{"compound": "BaRh₂B₂", "space_group": "I4/mmm, no. 139", "method": "r²SCAN", "phonon-limited basal-plane resistivity at room temperature [micro-ohm cm]": 20.43, "phonon contribution to the c-axis resistivity at room temperature [micro-ohm cm]": 48.21, "EPC constant λ": 0.257, "average distance an electron travels between collisions at room temperature [nm]": 12.59}
{"compound": "FePtSi₂", "space_group": "P4/mmm, no. 123", "method": "MACE-MPA-0 (machine-learned potential)", "remark": "without LO-TO splitting", "ω_max(Γ) [cm^-1]": 254}
{"compound": "Zr₂P₂O", "space_group": "C2/m, no. 12", "system": "under biaxial strain of -3% in the (100) plane", "method": "PET-MAD-S 1.6 (machine-learned potential)", "minimum optical phonon frequency ω_min at the Γ point (imaginary modes negative) [cm^-1]": 104.1}
{"compound": "Zn5STe4", "space_group": "R3m", "method": "HSE06", "computed electronic band gap [eV]": 1.47}
{"compound": "NaLiAg2HfS4", "space_group": "P-42m", "method": "rev-vdW-DF2", "average volume per atom [Å³ per atom]": 25.0}
{"compound": "copper selenophosphate (Cu₃PSe₄)", "space_group": "P-43m, no. 215", "method": "HSE06", "computed electronic band gap [eV]": 0.00, "observed": "Cu3PSe4 (Pmn21): band gap 1.35 eV (optical band gap)"}
{"compound": "ordered GaP₀.₅Sb₀.₅", "space_group": "R3m, no. 160", "system": "under biaxial strain of +2.4% in the (0001) plane", "method": "LDA", "computed electronic band gap [eV]": 0.00}
{"compound": "Ta₃Al₅", "space_group": "Cmmm, no. 65", "method": "WC", "near-Fermi-level density of states (DOS, window half-width ≈ 0.2 eV) [states/eV per atom]": 0.501}
{"compound": "CdIrF₆", "space_group": "R-3, no. 148", "method": "r²SCAN", "maximum local spin moment [μ_B]": 0.603}
{"compound": "Ir₂PtCuAl₄", "space_group": "C222, no. 21", "method": "r2SCAN+SOC", "formation enthalpy [eV per atom]": -0.82}
{"compound": "CaCuAg", "space_group": "Imma", "method": "r²SCAN", "intrinsic resistivity at 300 K [micro-ohm cm]": 18.7}
{"compound": "HfTiRuZn", "space_group": "I4/mmm", "method": "PET-MAD-S 1.6 (machine-learned potential)", "elastic tensor component C44 [GPa]": 64.38, "Poisson's ratio from the Hill-averaged bulk and shear moduli": 0.333, "longitudinal sound velocity vl (polycrystalline) [km s⁻¹]": 4.555, "speed of sound (shear waves, polycrystal) [km s⁻¹]": 2.282, "Debye temperature from elastic wave velocities [K]": 300.6}
{"compound": "RbK2Ag3Sb2", "space_group": "R-3m", "method": "LDA", "average volume per atom [Å³ per atom]": 28.6}
{"compound": "Sc6AsPS4", "space_group": "C2/m", "method": "HSE06", "formation enthalpy [eV per atom]": -1.93}
{"compound": "ordered TiTaSi₀.₂₅Ge₀.₇₅", "space_group": "Amm2, no. 38", "system": "under biaxial strain of +1.2% in the (100) plane", "method": "PBEsol", "near-Fermi-level density of states (DOS, window half-width ≈ 0.4 eV) [states/eV per atom]": 0.624, "E_strained − E_unstrained [meV atom⁻¹]": 5.623, "average in-plane normal stress (+ tensile, − compressive) [GPa]": 4.392}
{"compound": "Hg₂GeTe₄", "space_group": "I-42m, no. 121", "method": "PBEsol+D3(BJ)", "computed min. direct gap [eV]": 0.415, "observed": "Hg2GeTe4 (I-4): band gap 0.4 eV (polycrystal, Goldsmid-Sharp estimate from the measured Seebeck maximum)"}
{"compound": "Au₈SeF₆", "space_group": "R-3, no. 148", "method": "LDA", "near-Fermi-level density of states (DOS, window half-width ≈ 0.4 eV) [states/eV per atom]": 0.328}
{"compound": "Ni₂AuCu", "space_group": "P4/mmm, no. 123", "method": "TPSS", "near-Fermi-level density of states (DOS, window half-width ≈ 0.2 eV) [states/eV per atom]": 1.006, "Fermi velocity averaged over the Fermi surface [10⁵ m/s]": 3.097, "spin polarization ratio near the Fermi energy [%]": -59.00, "maximum local spin moment [μ_B]": 0.383}
{"compound": "ScCuO2", "space_group": "C2/m", "method": "mBJ", "optical transition energy (median) [eV]": 6.250}
{"compound": "W₃Ru", "space_group": "Pm-3m, no. 221", "method": "HISS", "computed electronic band gap [eV]": 0.00}
{"compound": "Ba₂TeCl₂", "space_group": "P-3m1, no. 164", "method": "LDA", "remark": "without LO-TO splitting", "ω_max(Γ) [cm^-1]": 183}
{"compound": "Co3Ga", "space_group": "Fm-3m", "method": "r²SCAN", "remark": "doubtful", "average volume per atom [Å³ per atom]": 11.4}
{"compound": "NaLaVO₄", "space_group": "P4/nmm, no. 129", "method": "HSE06", "remark": "not the ground state", "average volume per atom [Å³ per atom]": 12.8}
{"compound": "Sn₂Ge₄SiC", "space_group": "Fmm2, no. 42", "method": "r²SCAN", "near-Fermi-level density of states (DOS, window half-width ≈ 0.2 eV) [states/eV per atom]": 0.028}
{"compound": "ordered Mo₀.₅W₀.₅Co₃", "space_group": "Cmmm, no. 65", "method": "PBEsol", "average volume per atom [Å³ per atom]": 11.3}
{"compound": "ordered In₀.₂₅Al₀.₇₅P", "space_group": "Cm, no. 8", "method": "PBE0+SOC", "computed min. direct gap [eV]": 3.106}
{"compound": "ordered Mg₀.₅Cd₀.₅S₀.₅Se₀.₅", "space_group": "P3m1, no. 156", "system": "at p = 3 GPa", "method": "AM05", "directionally averaged hole effective mass (harmonic mean) [m_0]": 0.455}
{"compound": "Hf3Cu", "space_group": "P4/mmm", "method": "LDA", "near-Fermi-level density of states (DOS, window half-width ≈ 0.2 eV) [states/eV per atom]": 0.779, "Fermi velocity averaged over the Fermi surface [10⁵ m/s]": 2.969}
{"compound": "Rb₂NaRhBr₆", "space_group": "P-3m1, no. 164", "method": "DD-r2SCANH", "computed electronic band gap [eV]": 4.52}
{"compound": "SrMg₅P₄", "space_group": "P-3m1, no. 164", "method": "PET-OMat-S+D3(BJ) (machine-learned potential)", "bulk modulus K [GPa]": 63}
{"compound": "CsZnBiF6", "space_group": "P312", "system": "-1.5% biaxial strain in the (10-10) plane, other dimensions held", "method": "TASK", "computed electronic band gap [eV]": 6.46}
{"compound": "cubic titanium trialuminide", "method": "HSE03", "minimum optical phonon frequency ω_min at the Γ point (imaginary modes negative) [cm^-1]": 266.4}